Simulation summary

BEEF-vdW gives Nb substituting for Ti in HfTi2Pt4Sb4 (I-42m) (1 in 8) (remark: doubtful) a cell spin magnetic moment of 0.497 μ_B and a largest atomic spin magnetic moment of 0.181 μ_B.
PBEsol gives monoclinic cesium tin chloride (001) (7.7-Å-thick slab) a conduction band minimum below the vacuum level of 2.97 eV. In the lab, CsSnCl3 (Pm-3m) shows an electron affinity of 3.47 eV (film, IPES aligned with DFT DOS).
HSE06 gives a neutral germanium monovacancy (next to 1 Ge and 3 Si) in SnGe₄Si₉ (R3m, no. 160) (periodic cell with 42 atoms) a D(E) averaged from about 0.4 eV below to about 0.4 eV above E_F of 0.124 states/eV per atom.
HSE06+D3(BJ) gives a neutral hafnium self-interstitial in ordered HfS₁.₂₅Te₀.₇₅ (Pm, no. 6) (periodic cell with 24 atoms) a calculated highest occupied to lowest unoccupied eigenvalue gap of 0.000 eV.
r2SCAN predicts that a neutral ruthenium monovacancy (site 1 of 2) in Ru₂WNbO₈ (Pmmm, no. 47) (36 atoms per supercell, pure elements as reference) has a formation energy of 0.33 eV.
Stillinger-Weber (force field) predicts that Zn₃Cd₃S₂TeSe₃ (Pm, no. 6) has a bulk modulus B of 65 GPa.
r2SCAN predicts that CrTi₄Ge₃ (101) (I4/mcm, no. 140) (4.4-Å-thick slab) has a D(E) averaged from about 0.2 eV below to about 0.2 eV above E_F of 1.022 states/eV per atom.
PBEsol predicts that Y3MnAl3Si2 (P-62m) (remark: not the ground state) has a heat of formation of -0.64 eV/atom.
PET-OMat-S (machine-learned potential) predicts that CsCuBr3 (I4/mmm) has a mean atomic volume of 33.1 Å^3/atom. In the lab, CsCuBr3 (C2221) shows a volume of 30.98 Å³/atom (diffraction).
vdW-DF2 gives Cr₇V (100) (I4/mmm, no. 139) (6.0-Å-thick slab) a calculated band-gap energy of 0.00 eV.
PBEsol0 predicts that an arsenic atom occupying a copper lattice site (site 1 of 2) in kesterite-type CZTS (1 out of 8) (remark: doubtful) has a calculated largest spacing between adjacent energy levels near the Fermi level of 1.666 eV and a calculated highest occupied to lowest unoccupied eigenvalue gap of 1.666 eV.
HSE06 predicts that the (10-10) surface of CsKNa2Te2 (P-3m1) (9.3 Å film) has an average nearest-neighbor distance of 3.161 Å, a distance between the top and bottom atomic planes of the slab of 7.840 Å and a closest atom–atom distance of 2.888 Å.
HSE06 gives the (100) surface of Li2EuGeS4 (I-42m) (6.5 Å film) a VBM depth below vacuum of 5.97 eV.
PBEsol gives Fe₅TaTi₄ (110) (P4/mmm, no. 123) (4.2-Å-thick slab) a surface energy σ of 2.60 J/m^2.
r2SCAN predicts that NiCo₅Mn₆ (001) (Immm, no. 71) (6.0-Å-thick slab) has a D(E) averaged from about 0.2 eV below to about 0.2 eV above E_F of 0.521 states/eV per atom and a largest atomic spin magnetic moment of 3.765 μ_B.
HSEsol+SOC predicts that HgPd (P2₁3, no. 198) has a calculated band-gap energy of 0.00 eV.
PBEsol predicts that a phosphorus atom occupying a sulfur lattice site (site 6 of 6) in Hg₃Cd₄S₆Se (P1, no. 1) (1 out of 12) has an energy of substitution of 1.73 eV.
SevenNet-l3i5 (machine-learned potential) gives In₅NP₂As₂ (Cm, no. 8) a Θ_D (elastic) of 258.2 K.
rev-vdW-DF2 predicts that Al₃Cu₂ (Fmmm, no. 69) has a D(E) averaged from about 0.4 eV below to about 0.4 eV above E_F of 0.339 states/eV per atom.
HSE06 predicts that Cr₇Mo₆ (101̄1) (R3̄m, no. 166) (8.2-Å-thick slab) has a calculated band-gap energy of 0.00 eV.
r²SCAN+rVV10+SOC predicts that InRu₄Nb₃ (R3̄m, no. 166) has a D(E) averaged from about 0.4 eV below to about 0.4 eV above E_F of 0.975 states/eV per atom.
r2SCAN predicts that IrCoAg₂Te₄ (P2/m, no. 10) has a crystallographic density D_x of 7.676 g cm⁻³, an average nearest-neighbor distance of 2.607 Å, an average distance between Ir and its 6 nearest neighbours of 2.648 Å and an average distance between Co and its 6 nearest neighbours of 2.582 Å.
PBEsol predicts that Co₂La (112̄0) (P6/mmm, no. 191) (5.8-Å-thick slab) has a work function Φ of 3.33 eV.
r²SCAN-L gives SnNi₃ (001) (Pmmn, no. 59) (13.5-Å-thick slab) (remark: doubtful: it includes the strain energy of another functional's geometry) a surface energy σ of 1.28 J/m^2.